Formula & Symmetry & Case & measured & Method & Remark & Result \\
\hline
chalcopyrite AgGaS₂ & - & - & band gap = 2.75 eV (298 K) & HSE06 & - & calculated band gap 2.09 eV \\
AgGaSeS & Pmm2 & superlattice with a 1 + 1 repeat & - & optPBE-vdW & - & bulk modulus 54 GPa \\
TiBrClI₂ & Cmmm & superlattice with a 1 + 1 repeat & - & rev-vdW-DF2 & - & formation energy -1.31 eV per atom \\
LaGaTe₂ & Pmn2₁ & - & - & MACE-MPA-0 (machine-learned potential) & - & shear modulus (Hill average) 22.83 GPa; Young's modulus (Hill average) 58.24 GPa; highest zone-centre vibration of the computed cell 165.2 cm⁻¹; Poisson's ratio (Hill average) 0.275; longitudinal speed of sound in a polycrystal 3.388 km/s; transverse speed of sound in a polycrystal 1.887 km/s \\
InAl₂PSb₂ & Imm2 & - & - & HSE06 & - & hole mass (harmonic mean over directions) 0.198 m_e \\
Ba₂PtCuBiSb & P3m1 & superlattice with a 2 + 2 repeat & - & MGGAC & - & calculated band gap 0.00 eV \\
V₂Ni₃Pd₃ & Pmmn & superlattice with a 2 + 2 repeat & - & PBEsol+DMFT & - & largest lasting moment of a d shell in the paramagnet 0.729 μB; largest instantaneous moment of a d shell 2.081 μB; mass enhancement of the quasiparticles 1.552 \\
ordered Si₀.₅Sn₀.₂₅Ge₀.₂₅ & P4̄m2 & superlattice with a 3 + 3 repeat & - & LC-ωPBE & - & calculated band gap 4.82 eV \\
Ca₂Pb₂AsP & P4mm & - & - & r2SCAN & - & formation energy -0.81 eV per atom \\
AuMnS₂ & P2/c & - & - & LDA & - & net magnetic moment 0.50 μB per atom \\
Ti2Cu3 & I4/mmm & - & formation enthalpy = -46.8 kJ/mol (calorimetry) & MACE-MPA-0 (machine-learned potential) & - & formation energy -0.06 eV per atom \\
ordered Ba₀.₅Sr₀.₅O₄ & P2/m & superlattice with a 2 + 2 repeat & - & PBEsol & doubtful: the cells may differ in a second way, such as a distortion that only some of them made, so their differences needn't come from the stated change & volume 16.6 Å³ per atom \\
ordered Sn₀.₅Ge₀.₅Se₂ & P222₁ & superlattice with a 2 + 2 repeat & - & r2SCAN+D3(BJ) & - & onset of strong absorption (10 per μm) 2.357 eV; reflectance at 589 nm 28.55 %; refractive index at 589 nm 3.291; extinction coefficient at 589 nm 0.094; refractive index at 193 nm 1.866; extinction coefficient at 193 nm 1.762 \\
W₂RuAg & P4/mmm & - & - & PBEsol & - & density of states within about 0.4 eV of the Fermi level 0.647 states/eV per atom \\
MnCrB2 & I-4m2 & 1 + 1 superlattice & - & PBEsol & - & volume 8.1 Å³ per atom \\
LiPdAu & Imma & 1 + 1 superlattice & - & PBEsol & - & calculated band gap 0.00 eV \\